Simulation summary

SnGeH, two-dimensional structure / PBE+SOC / ionisation energy 4.41 eV
h-TiAl₂, (010) face, film thickness 12.1 Å / DFT (LDA) / work function Φ 4.16 eV
hafnium titanate (HfTiO₄) (I4₁/amd) / SevenNet-l3i5+D3(BJ) (machine-learned potential) / maximum zone-centre vibrational frequency of the computational cell 895.0 1/cm
SnSi7Ge3C5 (Cm) / MACE-MPA-0 (machine-learned potential) / modulus of rigidity (Hill average) 41.39 GPa / Young's modulus E in the Hill approximation 110.9 GPa / maximum zone-centre vibrational frequency of the computational cell 606.4 1/cm / ν_H 0.340 / v_L (polycrystal) 6.409 km/s / transverse wave speed c_T in a polycrystalline solid 3.156 km/s
WCoAl (P3112), (0001) surface, 8.5 Å film / DFT-PBE / work function Φ 4.55 eV
Al₃Ni₂, thin film exposing the (0001) face, ≈10 Å thick, Al → Ti substitution at the outermost Al sites / DFT-PBEsol / work function Φ 2.63 eV
Ti₄VCrC₄ (C2/m), neutral chromium on the titanium site (site 1 of 2), 30-atom supercell / DFT-r2SCAN / near-Fermi-level density of states (DOS, window half-width ≈ 0.4 eV) 0.513 states/eV per atom
KNaMg₂F₆ (P4/mmm) / DFT-PBEsol / a 3.950 Å / lattice parameter c 7.897 Å
GaAlSbAs (R3m), selenium on the antimony site, substitution level 1/7 / DFT-r2SCAN / substitution energy 0.00 eV
In₅AlGa₂P₃Sb₅ (Pm) / DFT-r2SCAN / volumetric mass density 5.135 g/cm3 / average nearest-neighbor distance ⟨d_NN⟩ 2.575 Å / a 7.537 Å / lattice parameter b 4.351 Å / lattice parameter c 14.43 Å / conventional-cell β 99.85 °
Ga₃AsSb₂ (P3m1), tin on the antimony site (site 1 of 2), substitution level 1/8 / DFT-PBE / substitution energy 0.62 eV
InGaS2 (P63mc), sheet, 1 layer / PBE+D3(BJ) (remark: doubtful) / electron affinity χ 4.54 eV
VPtSi, thin film exposing the (110) face, about 8 Å thick, orientation given in the ordered crystal's axes, with niobium in place of the outermost silicon / DFT-PBEsol / near-Fermi-level density of states (DOS, window half-width ≈ 0.2 eV) 1.087 states/eV per atom / spin polarization near the Fermi level -9.29 % / largest local magnetic moment (spin contribution) 1.404 Bohr magnetons
monoclinic aluminum niobate (C2/m), (100) face, film thickness 5.8 Å / DFT-PBEsol / average nearest-neighbor distance ⟨d_NN⟩ 1.842 Å / slab thickness between the outermost nuclei 4.072 Å / minimum distance between any two atoms 1.805 Å
arsenic triselenide (As₂Se₃) (P2₁/c), two-dimensional structure, 2L / PBE+D3(BJ) / cleavage energy E_cl 0.47 J/m^2
BaYbPBr (R3m) / DFT-r2SCAN (remark: doubtful: it includes the strain energy of another functional's geometry) / formation energy per atom -1.86 eV/atom
Cd₂PI (P3m1), (112̄0) face, film thickness 10.9 Å / revTPSS / ionisation energy 4.96 eV
carbon (C) (R3̄m), two-dimensional structure, layer count 1 / optB86b-vdW (remark: doubtful) / work function Φ 4.36 eV; vs lab value: C (graphene, P63/mmc): work function = 4.39 eV (monolayer, threshold X-PEEM)
CdZrCSe (P3m1), (112̄0) face, film thickness 6.0 Å / DFT (LDA) / electron affinity χ 2.40 eV
WMoS₂Te₂ (P6̄m2), neutral molybdenum on the tellurium site, biaxial ε_∥ = -1.6%, (0001) plane in the ordered lattice's basis, cell size 24 atoms / rVV10 / mean outward relaxation of the nearest neighbours around the defect -0.173 Å / greatest distance moved by any host atom 0.194 Å
In3GaTeSe3 (P3m1), Sb substituting for Se (site 1 of 3), 1 in 12 / PET-OMat-S+D3(BJ) (machine-learned potential) / substitution energy 1.19 eV
Bi₂Sb₂Se₃Te₃, neutral vacant selenium site (site 2 of 3) in a sheet, 20-atom supercell / DFT-PBEsol (remark: doubtful) / ionisation energy 5.02 eV
ThSiO4 (I41/amd), (110) surface, 7.6 Å film / r2SCAN+D3(BJ)-ATM / theoretical smallest valence-to-conduction band gap at the same k-point 4.624 eV
TaW (P2/m), (010) surface, 20.4 Å film / DFT-PBEsol / near-Fermi-level density of states (DOS, window half-width ≈ 0.2 eV) 0.801 states/eV per atom
zinc-blende CdS (F-43m), (110) surface, 4.2 Å film / PBE0@PBE / theoretical smallest valence-to-conduction band gap at the same k-point 3.765 eV; vs lab value: bulk CdS (sphalerite, F-43m): band gap = 2.42 eV (298 K)
Sc₂AlIn₃N₆ (Cm) / HSE06+D3(BJ)-ATM (remark: doubtful: it includes the strain energy of another functional's geometry) / E_mix (ref. ScInN₂ and AlInN₂, both R3m) -1.289 meV per atom
SnSi4C5 (R3m), neutral H interstitial, 30-atom cell / DFT-PBE / greatest distance moved by any host atom 0.195 Å
In2GaBAlSb5 (C2) / PET-OMat-S (machine-learned potential) / formation energy per atom 0.06 eV/atom
Al₂AsSb (R3m), (112̄0) face, film thickness 8.4 Å / DFT-HSE06 / electron affinity χ 4.02 eV
Be2Zn3Se2Te3 (Cm), Bi substituting for Te (site 2 of 3), 1 in 9 / DFT-r2SCAN / a 7.027 Å / lattice parameter b 4.060 Å / lattice parameter c 16.96 Å / average bond length at the dopant site (4 nearest neighbors) 2.619 Å / relative variation of the volume per atom 0.180 %
SrPb₂F₆ (P3̄m1) / DFT-PBEsol / B_0 75 GPa
bismuth sulfide (Bi₂S₃) (R3̄m), antimony on the sulfur site (3-fold site), x_Sb = 8.33% / r2SCAN+D3(BJ) / a 4.038 Å / lattice parameter c 27.92 Å / average bond length at the dopant site (3 nearest neighbors) 2.992 Å / relative variation of the volume per atom 0.779 %